DFT results

Crystal, Space group, Method, Result, expt.
hexagonal RbCdSb, "P6_3/mmc, No. 194", r²SCAN+rVV10, magnetization M 0.00 μB/atom, -
triclinic tungsten thiotetrachloride, "P-1, No. 2", r²SCAN+D4, V/N 26.4 Å³/atom, volume = 26.27 Å³/atom (diffraction)
Sr2AuSb, Fm-3m, HSE06, V/N 30.9 Å³/atom, -
orthorhombic Sr2Ir5B4, "Fmmm, No. 69", r2SCAN, E_f -0.65 eV per atom, -
tetragonal LaB2C2, "P4/mbm, No. 127", "a learned potential, quasi-harmonic to first order, on a structure that the potential relaxed and DFT didn't", "α_L (directional avg., 300 K, ML potential) 5.1 ppm/K; average coefficient of linear thermal expansion between 300 and 1000 K from a machine-learned interatomic potential 6.4 ppm/K; Grüneisen parameter γ at 300 K (MLIP) 1.16; thermal pressure coefficient at 300 K from a machine-learning potential 2.39 MPa/K; axial thermal expansivity along a at T = 300 K using a machine-learned force field 1.3 ppm/K; linear thermal expansion coefficient along the b axis at 300 K from a machine-learned potential 1.3 ppm/K", -
tetragonal Ta3Te2, "I4/mmm, No. 139", LDA, mass per unit volume 12.39 g/cc; D(E_F) 0.46 per eV per atom, -
vacancy-ordered double perovskite potassium hexabromostannate, "Fm-3m, No. 225", r2SCAN, V/N 33.5 Å³/atom, -
monoclinic PbNbNBr4, "C2, No. 5", r²SCAN+rVV10, m_e* 0.95 m_e, -